Simulation summary

Compound & Space group & Method & Remark & Result & observed \\
\hline
CaZr(AsO4)2 & I-4m2 & DFT-HSE06 & - & lattice thermal conductivity along a at 300 K by the Boltzmann equation in HSE06 7.24 W/(m K); lattice thermal conductivity along b at 300 K by the Boltzmann equation in HSE06 7.24 W/(m K); lattice thermal conductivity along c at 300 K by the Boltzmann equation in HSE06 10.79 W/(m K); free path beyond which half of the heat is carried at 300 K by the Boltzmann equation in HSE06 28.5 nm; mean lattice thermal conductivity with one isotope of each element at 300 K by the Boltzmann equation in HSE06 8.46 W/(m K); share of the heat-carrying phonons' scattering that is by four-phonon collisions at 300 K by the Boltzmann equation in HSE06 5.9 % & - \\
ZnInON & Pca21 & DFT-HSE06 & - & lattice thermal conductivity along a at 300 K by the Boltzmann equation in HSE06 26.98 W/(m K); lattice thermal conductivity along b at 300 K by the Boltzmann equation in HSE06 24.86 W/(m K); lattice thermal conductivity along c at 300 K by the Boltzmann equation in HSE06 29.81 W/(m K); free path beyond which half of the heat is carried at 300 K by the Boltzmann equation in HSE06 178.0 nm; mean lattice thermal conductivity with one isotope of each element at 300 K by the Boltzmann equation in HSE06 28.19 W/(m K); share of the heat-carrying phonons' scattering that is by four-phonon collisions at 300 K by the Boltzmann equation in HSE06 6.9 % & - \\
chalcopyrite CdGeP2 & I-42d & DFT-HSE06 & - & lattice thermal conductivity along a at 300 K by the Boltzmann equation in HSE06 15.50 W/(m K); lattice thermal conductivity along b at 300 K by the Boltzmann equation in HSE06 15.50 W/(m K); lattice thermal conductivity along c at 300 K by the Boltzmann equation in HSE06 15.55 W/(m K); free path beyond which half of the heat is carried at 300 K by the Boltzmann equation in HSE06 395.8 nm; mean lattice thermal conductivity with one isotope of each element at 300 K by the Boltzmann equation in HSE06 16.08 W/(m K); share of the heat-carrying phonons' scattering that is by four-phonon collisions at 300 K by the Boltzmann equation in HSE06 10.8 % & thermal conductivity = 0.11 W/(cm K) (polycrystal, 298.2 K, n-type, stoichiometric) \\
monoclinic Mg2B2O5 & - & DFT-HSE06 & - & lattice thermal conductivity along a at 300 K by the Boltzmann equation in HSE06 7.61 W/(m K); lattice thermal conductivity along b at 300 K by the Boltzmann equation in HSE06 8.91 W/(m K); lattice thermal conductivity along c at 300 K by the Boltzmann equation in HSE06 5.93 W/(m K); free path beyond which half of the heat is carried at 300 K by the Boltzmann equation in HSE06 26.0 nm; mean lattice thermal conductivity with one isotope of each element at 300 K by the Boltzmann equation in HSE06 7.69 W/(m K); share of the heat-carrying phonons' scattering that is by four-phonon collisions at 300 K by the Boltzmann equation in HSE06 8.9 % & - \\
alpha-SrSiO3 & C2/c & DFT-HSE06 & - & lattice thermal conductivity along a at 300 K by the Boltzmann equation in HSE06 2.16 W/(m K); lattice thermal conductivity along b at 300 K by the Boltzmann equation in HSE06 2.06 W/(m K); lattice thermal conductivity along c at 300 K by the Boltzmann equation in HSE06 2.69 W/(m K); free path beyond which half of the heat is carried at 300 K by the Boltzmann equation in HSE06 24.1 nm; mean lattice thermal conductivity with one isotope of each element at 300 K by the Boltzmann equation in HSE06 2.37 W/(m K); share of the heat-carrying phonons' scattering that is by four-phonon collisions at 300 K by the Boltzmann equation in HSE06 9.5 % & - \\
BaGa(BO3)F2 & P63/m & DFT-HSE06 & - & lattice thermal conductivity along a at 300 K by the Boltzmann equation in HSE06 1.62 W/(m K); lattice thermal conductivity along b at 300 K by the Boltzmann equation in HSE06 1.62 W/(m K); lattice thermal conductivity along c at 300 K by the Boltzmann equation in HSE06 1.47 W/(m K); free path beyond which half of the heat is carried at 300 K by the Boltzmann equation in HSE06 9.5 nm; mean lattice thermal conductivity with one isotope of each element at 300 K by the Boltzmann equation in HSE06 1.59 W/(m K); share of the heat-carrying phonons' scattering that is by four-phonon collisions at 300 K by the Boltzmann equation in HSE06 16.9 % & - \\
Ag3SnP7 & P21/m & DFT-HSE06 & - & lattice thermal conductivity along a at 300 K by the Boltzmann equation in HSE06 2.84 W/(m K); lattice thermal conductivity along b at 300 K by the Boltzmann equation in HSE06 2.56 W/(m K); lattice thermal conductivity along c at 300 K by the Boltzmann equation in HSE06 2.57 W/(m K); free path beyond which half of the heat is carried at 300 K by the Boltzmann equation in HSE06 71.0 nm; mean lattice thermal conductivity with one isotope of each element at 300 K by the Boltzmann equation in HSE06 2.72 W/(m K); share of the heat-carrying phonons' scattering that is by four-phonon collisions at 300 K by the Boltzmann equation in HSE06 9.0 % & thermal conductivity = 1.5 W/(m K) (polycrystal, 295 K, less the electrons' part, lattice part of the measured thermal conductivity) \\
Sr2Bi2Te5 & P-3m1 & HSE06+D3 & - & lattice thermal conductivity along a at 300 K by the Boltzmann equation in HSE06 2.86 W/(m K); lattice thermal conductivity along b at 300 K by the Boltzmann equation in HSE06 2.86 W/(m K); lattice thermal conductivity along c at 300 K by the Boltzmann equation in HSE06 1.71 W/(m K); share of the heat-carrying phonons' scattering that is by four-phonon collisions at 300 K by the Boltzmann equation in HSE06 7.9 %; lattice thermal conductivity in its best direction at 300 K by the Boltzmann equation in HSE06 2.86 W/(m K); free path beyond which half of the heat is carried at 300 K by the Boltzmann equation in HSE06 24.6 nm & - \\
BaCu2SnSe4 & Ama2 & DFT-HSE06 & - & lattice thermal conductivity along a at 300 K by the Boltzmann equation in HSE06 1.18 W/(m K); lattice thermal conductivity along b at 300 K by the Boltzmann equation in HSE06 0.94 W/(m K); lattice thermal conductivity along c at 300 K by the Boltzmann equation in HSE06 1.30 W/(m K); free path beyond which half of the heat is carried at 300 K by the Boltzmann equation in HSE06 32.7 nm; mean lattice thermal conductivity with one isotope of each element at 300 K by the Boltzmann equation in HSE06 1.15 W/(m K); share of the heat-carrying phonons' scattering that is by four-phonon collisions at 300 K by the Boltzmann equation in HSE06 7.5 % & - \\
Ni2GeO4 & Fd-3m & DFT-HSE06 & without scattering by spins & lattice thermal conductivity along a at 300 K by the Boltzmann equation in HSE06 34.67 W/(m K); lattice thermal conductivity along b at 300 K by the Boltzmann equation in HSE06 34.67 W/(m K); lattice thermal conductivity along c at 300 K by the Boltzmann equation in HSE06 34.67 W/(m K); mean lattice thermal conductivity with one isotope of each element at 300 K by the Boltzmann equation in HSE06 35.74 W/(m K); lattice thermal conductivity in its best direction at 300 K by the Boltzmann equation in HSE06 34.67 W/(m K) & - \\
Cd3V2O8 & C2/m & DFT-HSE06 & - & lattice thermal conductivity along a at 300 K by the Boltzmann equation in HSE06 2.89 W/(m K); lattice thermal conductivity along b at 300 K by the Boltzmann equation in HSE06 2.13 W/(m K); lattice thermal conductivity along c at 300 K by the Boltzmann equation in HSE06 2.44 W/(m K); free path beyond which half of the heat is carried at 300 K by the Boltzmann equation in HSE06 13.6 nm; mean lattice thermal conductivity with one isotope of each element at 300 K by the Boltzmann equation in HSE06 2.50 W/(m K); share of the heat-carrying phonons' scattering that is by four-phonon collisions at 300 K by the Boltzmann equation in HSE06 14.2 % & - \\
KNaGdNbO5 & P4/nmm & DFT-HSE06 & without scattering by spins & lattice thermal conductivity along a at 300 K by the Boltzmann equation in HSE06 2.74 W/(m K); lattice thermal conductivity along b at 300 K by the Boltzmann equation in HSE06 2.74 W/(m K); lattice thermal conductivity along c at 300 K by the Boltzmann equation in HSE06 1.77 W/(m K); mean lattice thermal conductivity with one isotope of each element at 300 K by the Boltzmann equation in HSE06 2.42 W/(m K); lattice thermal conductivity in its best direction at 300 K by the Boltzmann equation in HSE06 2.74 W/(m K) & - \\